Calculated properties

AgPdS4V2 (P-3m1), neutral vanadium-on-Ag antisite defect, 32-atom cell, from the pure elements by PBEsol → formation energy 1.26 eV
Ge6Se3SnTe4 (Cm), point defect Cu_{Sn}, 1 in 4 by LDA (remark: doubtful: it includes the strain energy of another functional's geometry) → ΔE_sub 0.98 eV
AuHfHgLi3 (P3m1) by HISS → calculated VBM–CBM gap 0.00 eV
Br2CdI2Pb (C2/m), two-dimensional (2D) nanosheet, 3 layers by N12 → m_e* 0.38 m_e
BPd2 (Pnnm) by PET-OMat-S (machine-learned potential) → V/N 12.9 Å^3/atom [measured: volume = 12.47 Å³/atom (diffraction)]
Co3Si (Cmcm), (100) surface, 9.3 Å film by HSE06 (remark: doubtful: it includes the strain energy of another functional's geometry) → surface energy σ 1.45 J/m2
CaSi3 (I4/mmm), Al substituting for Si (site 2 of 2), 1 in 48 by PBEsol → ΔE_sub 0.02 eV
GaHf4N2Sn (P-6m2), point defect Zr_{Hf} (site 2 of 2), 1 in 16 by rev-vdW-DF2 (remark: doubtful: it includes the strain energy of another functional's geometry) → ΔE_sub -0.04 eV
Ca3Ni4Si4 (I-43m), neutral point defect Si_{Ni}, 33-atom cell, from the pure elements by MACE-MPA-0 (machine-learned potential) → formation energy 1.16 eV
CaMgGe (P31m), neutral Mg vacancy, 27-atom cell, from the pure elements by PBEsol → formation energy 1.65 eV
ZrRh2Cu (P4/mmm) by PBEsol → DOS near E_F (about ±0.4 eV) 0.812 states/eV per atom
Ca3RhSr (P-1) by PBEsol → lowest zone-center optical phonon frequency (negative if imaginary) 37.32 cm-1
ordered ScSe0.75S0.25 (Cmmm), neutral point defect V_{Se} (site 2 of 2), 32-atom cell by r2SCAN → mean outward relaxation of the nearest neighbours around the defect -0.075 Å, largest displacement of a host atom 0.082 Å
As3Ir (Im-3), point defect Os_{Ir}, 1 in 8 by HSE06 → calculated widest band gap in the vicinity of the Fermi level 0.656 eV, calculated energy gap between occupied and unoccupied states 0.000 eV
Ba2SrCa (F-43m), Zr substituting for Ca, 1 in 8 by PBEsol → DOS near E_F (about ±0.4 eV) 1.474 states/eV per atom
Co2ScTi (Fm-3m), (110) slab, 6.4 Å film by optPBE-vdW (remark: doubtful) → DOS near E_F (about ±0.2 eV) 0.835 states/eV per atom
CuMg5 (P-62m), (10-10) slab, 4.6 Å film by r2SCAN → surface energy σ 0.89 J/m2
NiWO4 (P2/c), Bi substituting for Ni, 1 in 4 by HSE06 (remark: not the ground state) → calculated widest band gap in the vicinity of the Fermi level 2.641 eV, calculated energy gap between occupied and unoccupied states 0.030 eV, M_tot per cell 5 μB, largest atomic spin magnetic moment 1.730 μB [measured: undoped NiWO4 (wolframite, P2/c): band gap = 2.97 eV]
AgLiO4S (I-4), (100) slab, 5.1 Å film by MS0 → electron affinity χ 3.43 eV
Cl3MoS (P-1), point defect O_{Cl} (site 2 of 3), 1 in 24 by HSEsol → calculated widest band gap in the vicinity of the Fermi level 1.991 eV, calculated energy gap between occupied and unoccupied states 1.991 eV, M_tot per cell 7 μB, largest atomic spin magnetic moment 0.780 μB
Ga2Se2Te (I4_1md), point defect Bi_{Ga}, 1 in 16 by PBEsol+D3 → calculated widest band gap in the vicinity of the Fermi level 1.367 eV, calculated energy gap between occupied and unoccupied states 1.367 eV
Cu2Y3Zn4, (001)-oriented film, about 8 Å thick (on the ordered crystal's own axes) by PBEsol → a-axis length 4.322 Å, lattice constant b 10.28 Å, ⟨d_NN⟩ 2.638 Å, thickness d from the bottommost to the topmost atom 5.577 Å
Ag7Al3Ca2 (P2/m), neutral point defect Ag_{Al} (next to 7 Ag and 1 Al), 24-atom cell, from the pure elements by PET-OMat-S (machine-learned potential) → formation energy 0.45 eV
Al4GaIr (I4_1/amd), (010) slab, 4.2 Å film by PBEsol → work function φ 4.37 eV
FeNbSe2 (P2_1/c), two-dimensional (2D) nanosheet, 2 layers by HSE06+D3(BJ) → calculated VBM–CBM gap 0.00 eV
S2SeTe3Zr3 (P1) by SOGGA11 → DOS near E_F (about ±0.4 eV) 0.172 states/eV per atom
AlAs2In5P4 (Pm), neutral point defect Al_{P} (site 4 of 4), 24-atom cell by r2SCAN → calculated widest band gap in the vicinity of the Fermi level 0.344 eV, calculated energy gap between occupied and unoccupied states 0.000 eV
LaO2Y (R-3m) by MACE-MPA-0 (machine-learned potential) → G_VRH 45.16 GPa, E_Hill 118.0 GPa, elastic stiffness constant C11 151.7 GPa, elastic stiffness constant C12 60.72 GPa, elastic stiffness constant C13 72.00 GPa, elastic stiffness constant C33 223.1 GPa
Zr3N2S (P63/mmc), Se substituting for S, 1 in 6 by HSE06 → DOS near E_F (about ±0.4 eV) 0.218 states/eV per atom
Mg2Si2Y (P2/m), point defect As_{Si}, 1 in 12 by HSE06 → DOS near E_F (about ±0.4 eV) 0.264 states/eV per atom
GeSi3 (P31m), P substituting for Ge (site 2 of 2), 16.7% P by r2SCAN → a-axis length 6.698 Å, c-axis lattice parameter 6.333 Å, average distance from the dopant site to its 4 nearest neighbors 2.344 Å, relative variation of the volume per atom -0.998 %
Ag2AuSn (I-4m2), (100) slab, 6.5 Å film by r2SCAN → DOS near E_F (about ±0.2 eV) 0.336 states/eV per atom